LDA predicts that tetragonal ordered GaTe0.5S0.5 in P4/mmm (at 1 gigapascals) has a mean density of states in a window of roughly ±0.2 eV centred on EF of 0.308 states/eV per atom and an avg. Fermi velocity vF of 9.636 10⁵ m/s. PBE gives L10 NiFe in P4/mmm a mean density of states in a window of roughly ±0.2 eV centred on EF of 0.619 states/eV per atom, an avg. Fermi velocity vF of 4.705 10⁵ m/s, a spin polarization around the Fermi energy of -35.26 % and a highest spin moment of any atom of 2.627 μ_B. Experimentally, NiFe (alloy, Fm-3m) has an ordered moment of 2.6 μB (for Fe, neutron diffuse scattering). LAK gives RhRuAl2 in P4/mmm (on the lattice of RhCoAl2) a mean density of states in a window of roughly ±0.2 eV centred on EF of 0.286 states/eV per atom and an avg. Fermi velocity vF of 7.820 10⁵ m/s. PBE gives orthorhombic WAg in Pmma a mean density of states in a window of roughly ±0.2 eV centred on EF of 0.732 states/eV per atom and an avg. Fermi velocity vF of 4.248 10⁵ m/s. rev-vdW-DF2 predicts that trigonal TiPtSe4 in P-3m1 (-1% biaxial strain parallel to (0001)) has a mean density of states in a window of roughly ±0.2 eV centred on EF of 0.288 states/eV per atom, a strain energy of 1.972 meV per atom and an average in-plane stress (tensile positive) of -1.399 GPa. SCAN predicts that ZrCrN2 in P-6m2 (remark: doubtful) has a mean density of states in a window of roughly ±0.2 eV centred on EF of 0.384 states/eV per atom. PBE predicts that hexagonal AgSn2 in P6/mmm (lattice fixed to that of AgBi2) has a mean density of states in a window of roughly ±0.2 eV centred on EF of 0.534 states/eV per atom and an avg. Fermi velocity vF of 8.080 10⁵ m/s. LDA predicts that monoclinic TiIrPd2Si4 in Pm (-2% biaxial strain parallel to (001)) has a mean density of states in a window of roughly ±0.2 eV centred on EF of 0.299 states/eV per atom. vdW-DF-C09 gives cubic KLaZrNbO6 in F-43m a mean density of states in a window of roughly ±0.2 eV centred on EF of 0.248 states/eV per atom. PBE gives orthorhombic Hf4CN3 in Pmmm (uniaxial [001] strain of -2.4%) a mean density of states in a window of roughly ±0.2 eV centred on EF of 0.274 states/eV per atom, a strain energy of 8.913 meV per atom and a uniaxial normal stress (compression negative) of -10.04 GPa. LDA gives rhombohedral Zr3CN in R-3 (uniaxial [0001] strain of +1.6%) a mean density of states in a window of roughly ±0.2 eV centred on EF of 0.728 states/eV per atom. rVV10 predicts that monoclinic V2NbCN2 in Pm has a mean density of states in a window of roughly ±0.2 eV centred on EF of 0.254 states/eV per atom. PBE gives rhombohedral ordered AlP0.5As0.5 in R-3m (-1% biaxial strain parallel to (0001)) a mean density of states in a window of roughly ±0.2 eV centred on EF of 0.305 states/eV per atom, an avg. Fermi velocity vF of 7.327 10⁵ m/s, a strain energy of 1.913 meV per atom and an average in-plane stress (tensile positive) of -1.779 GPa. optB88-vdW gives orthorhombic ordered NiGe0.5Si0.5 in Pmn2_1 (-1% biaxial strain parallel to (010)) a mean density of states in a window of roughly ±0.2 eV centred on EF of 0.308 states/eV per atom. LAK gives hexagonal ordered Si0.5Ge0.5 in P6_3/mmc a mean density of states in a window of roughly ±0.2 eV centred on EF of 0.321 states/eV per atom and an avg. Fermi velocity vF of 12.23 10⁵ m/s. TPSS predicts that tetragonal RuNiAl2 in P4/mmm (+3% shear deformation between [100] and [001]) has a mean density of states in a window of roughly ±0.2 eV centred on EF of 0.343 states/eV per atom and an avg. Fermi velocity vF of 5.350 10⁵ m/s.